At the r²SCAN level, rhombohedral Zn5MgSe6 (space group #155) shows an electron effective mass of 0.16 mₑ.
According to r²SCAN, Lu2GeSe (space group R-3m) (on the lattice of Lu2SiSe) has a theoretical band gap of 0.00 eV.
At the PBE0 level, monoclinic ScYLi2Te4 (space group #10) shows a theoretical minimum direct energy gap of 1.915 eV.
At the DD-PBE0 level, perovskite ScYO3 ([100] axis strained uniaxially by +1.5%) shows a theoretical minimum direct energy gap of 6.557 eV and a median optical excitation energy of 10.52 eV.
At the HLE17 level, GeMg4O5 (space group I4/mmm) (remark: doubtful) shows an optical reflectivity at a wavelength of 589 nm of 13.24 %.
At the GGA-PBEsol level, CsRb2TcO4 (space group I-4) shows a lowest Γ-point phonon frequency excluding acoustic modes (imaginary reported as negative) of 46.29 cm⁻¹, a one-third of the trace of the high-frequency dielectric tensor of 3.465 and a directionally averaged long-wavelength refractive index of 1.861.
According to GGA-PBEsol, AgCd2AlS4 (space group Aem2) has a volume per atom of 22.7 Å3/atom.
At the MACE-MPA-0 (machine-learned potential) level, monoclinic ordered Mg0.5Cd0.5Cu2P2 (space group #12) shows a G_VRH of 18.59 GPa, a Hill-averaged Young's modulus of 51.84 GPa, a νH of 0.394, a speed of sound (longitudinal, polycrystalline) of 4.531 km s⁻¹, a S-wave velocity of the polycrystalline material of 1.892 km s⁻¹ and a Debye temperature from elastic wave velocities of 250.5 K.
At the rVV10 level, MgLa2MnO6 (space group R-3) shows a volume per atom of 12.0 Å3/atom.
At the GGA-PBEsol level, ScInGaCoO6 (space group R3) (remark: doubtful) shows a direction-averaged hole mass mh (harmonic mean) of 4.670 mₑ.
According to PET-OMat-S (machine-learned potential), orthorhombic CoMnSi ((001) biaxial strain, ε = +2%) has a volume per atom of 12.2 Å3/atom. Measurements on unstrained CoMnSi (Pnma) find a volume of 12.27 Å³/atom (diffraction).
According to mBEEF, rhombohedral GaS (space group #166) has an electron effective mass of 0.25 mₑ.
According to r²SCAN, cubic TaAs (space group #225) has a C44 of 21.54 GPa and a νH of 0.349.
At the GGA-PBEsol level, tetragonal CsHI2 (space group #140) shows a Debye temperature from elastic wave velocities of 101.1 K.
At the GGA-PBEsol level, orthorhombic ZrZnCu2Se4 (space group #42) shows a volume per atom of 22.6 Å3/atom.
According to GFN1-xTB (tight binding), rhombohedral CSi5 (space group #155) ((0001) biaxial strain, ε = +0.5%) has a volume per atom of 17.7 Å3/atom.
According to GGA-PBEsol, Eu2Rh2Al8SiGe3 (space group I4mm) (at 16 GPa) has a net magnetic moment μ of 0.86 Bohr magnetons per atom.
At the r²SCAN level, orthorhombic Hf4N (space group #64) (under 7.5 GPa pressure) shows an electronic DOS in a window of about ±0.2 eV centered on the Fermi energy of 0.496 states/eV per atom.
According to r²SCAN, CaCoRuGe2 (space group F222) (F222 order) has a volume per atom of 17.1 Å3/atom.
At the HSE06 level, tetragonal HgCuAgGeTe4 (space group #82) ([110] axis strained uniaxially by +1.6%) shows a theoretical minimum direct energy gap of 0.163 eV.
According to OFR2, tetragonal HgCu2SiS4 (space group #121) (under 6 GPa pressure) has a theoretical band gap of 0.68 eV.
According to r²SCAN, tetragonal Mn3Zr5 (space group #123) has a density of 7.219 g/cc, a mean nearest-neighbour (NN) spacing of 2.725 Å, a lattice parameter a of 3.217 Å, a c of 13.80 Å and an average Zr-site bond length (first coordination sphere) of 3.067 Å.
At the rSCAN level, Ba3SrGe2O6 (space group P-3m1) (-2% biaxial strain in the (10-10) plane) shows a direction-averaged hole mass mh (harmonic mean) of 1.111 mₑ.
At the GGA-PBEsol level, In5BP3Sb3 (space group P3m1) shows an E_form of 0.05 eV per atom.